First-principles data

Crystal & Symmetry & System & Method & Remark & Result & experiment \\
\hline
InGa5P3As3 & Pm & - & PBEsol & - & electron effective mass 0.06 mₑ & - \\
calcium lead zirconium oxide CaPbZr2O6 & P4mm & - & SevenNet-l3i5 (machine-learned potential) & - & formation energy -2.8 eV per atom & - \\
Fe3Co3Ni2 & Pmmm & - & PBEsol & - & net magnetization 1.7 Bohr magnetons per atom & - \\
V2CSi & R-3m & +0.75% biaxial strain in the (0001) plane & SevenNet-l3i5 (machine-learned potential) & - & atomic volume 12 Å³ per atom & - \\
tungsten molybdenum nitride WMoN & P2/m & - & RPBE & - & calculated VBM–CBM gap 0.0 eV & - \\
ordered MgS0.25Se0.25Te0.5 & Pm & - & PET-OMat-S+D3(BJ) (machine-learned potential) & - & GH 12.13 GPa; Young's modulus E in the Hill approximation 33.29 GPa; Poisson's ratio (Voigt–Reuss–Hill average) 0.372; polycrystalline longitudinal elastic wave velocity vl 4.173 km s⁻¹; polycrystalline transverse sound velocity 1.885 km s⁻¹; θD from elastic constants 208.0 K & - \\
SnGe2O6 & C222 & - & PBEsol & without LO-TO splitting & highest optical phonon frequency at Γ 999 1/cm & - \\
sodium gold bromide NaAuBr3 & C2/m & +1.12% shear strain between [001] and [010] & PBE & - & mean nearest-neighbour distance 2.586 Å; minimum first-shell coordination distance d_min of Au 2.477 Å; largest Au–ligand distance in the first coordination shell 2.521 Å & - \\
Al2CO (aluminium monoxycarbide) & R3m & on the lattice of Ga2CO & PBE & without LO-TO splitting & highest optical phonon frequency at Γ 696 1/cm & - \\
ordered Ta0.5Nb0.5Ru & P4/mmm & +1.5% biaxial strain in the (100) plane & PBE & doubtful & average Fermi velocity 3.884 10⁵ m/s & - \\
CuAlS2 & Pmn21 & - & PBE & - & atomic volume 19 Å³ per atom & CuAlS2 (I-42d): volume 18.57 Å³/atom (diffraction) \\
platinum cobalt germanide PtCoGe & F-43m & - & PBEsol & - & atomic volume 15 Å³ per atom & - \\